Calculated properties

| Formula | Space group | Method | Volume [Å^3/atom] | expt. |
|---|---|---|---|---|
| Al(IO3)3 | P63 | DFT (r2SCAN) | 14.2 | - |
| molybdomenite (lead selenite) | - | DFT (r2SCAN) | 16.0 | volume 16.00 Å³/atom (diffraction) |
| LaRu3Ga2 | P6/mmm | DFT (r2SCAN) | 17.7 | - |
| BaMg5P4 | P21/m | r²SCAN+rVV10 | 22.3 | - |
| Sr2TlIn | Fm-3m | DFT (r2SCAN) | 33.9 | - |
| RaOs2O6 | Cmcm | DFT (r2SCAN) | 14.1 | - |
| ordered In0.5Al0.5P | Pmc21 | r²SCANh | 22.8 | - |
| (P3N3Br2Cl4)(Br2) | P1 | r²SCAN+D4 | 27.3 | - |
| MoFe2B4 | Immm | DFT-PBE | 8.3 | volume 8.47 Å³/atom (diffraction) |
| molybdic oxide | P4/nmm | r²SCAN+U | 14.2 | MoO3 (Pnma): volume 12.68 Å³/atom (diffraction) |
| double perovskite Sr2CrOsO6 | R-3 | r²SCAN+U | 11.9 | - |
| barium borate | P212121 | DFT (r2SCAN) | 12.8 | BaB2O4 (R3c): volume 13.92 Å³/atom (323 K, diffraction) |
| rubidium iodide | P63/mmc | DFT (r2SCAN) | 63.3 | RbI (Fm-3m): volume 49.47 Å³/atom (diffraction) |
| CsInF3 | Fm-3m | r²SCAN+rVV10 | 20.2 | - |
| manganese(III) sulphate | Pbcn | r²SCAN+U | 12.6 | - |
| Y3Mg2Cu3Tl | Amm2 | DFT (r2SCAN) | 21.2 | - |
| TmPt3B | P4mm | DFT-PBE | 15.8 | - |
| ZrNi4Sn | F-43m | DFT-PBEsol | 13.3 | - |
| Mn2GeRuO6 | R3 | r²SCAN+U | 10.4 | - |
| Co3BeAl2 | P-3m1 | DFT (r2SCAN) | 10.4 | - |
| Tl4Ge3Te8 | C2 | r²SCAN+rVV10 | 32.6 | - |
| Mn3Pt5Cu2 | P4/m | DFT (r2SCAN) | 14.2 | - |
| gallium niobate | Pnc2 | DFT (r2SCAN) | 10.6 | GaNbO4 (C2): volume 12.59 Å³/atom (diffraction) |
| YNi3CuAl | P2/m | DFT (r2SCAN) | 14.1 | - |
| NbTeSe | Pmmn | r²SCAN+D4 | 24.5 | - |
| La2FeO2Cl4 | P-4m2 | r²SCAN+rVV10 | 20.7 | - |
| CsBrF2 | P4/mmm | DFT (r2SCAN) | 26.6 | - |
| BiAlSiO5 | C2/c | DFT-PBE | 11.6 | - |
| antiperovskite manganese nickel nitride | Pm-3m | DFT (r2SCAN) | 11.7 | volume 11.74 Å³/atom (diffraction) |
| nickel monoboride | I4/mmm | DFT (r2SCAN) | 10.8 | NiB (Cmcm): volume 8.02 Å³/atom (diffraction) |
| bismuth iodide | P42212 | DFT-PBE | 42.2 | BiI3 (R-3): volume 42.23 Å³/atom (diffraction) |
| Mn4B | I4/mcm | DFT (r2SCAN) | 11.6 | - |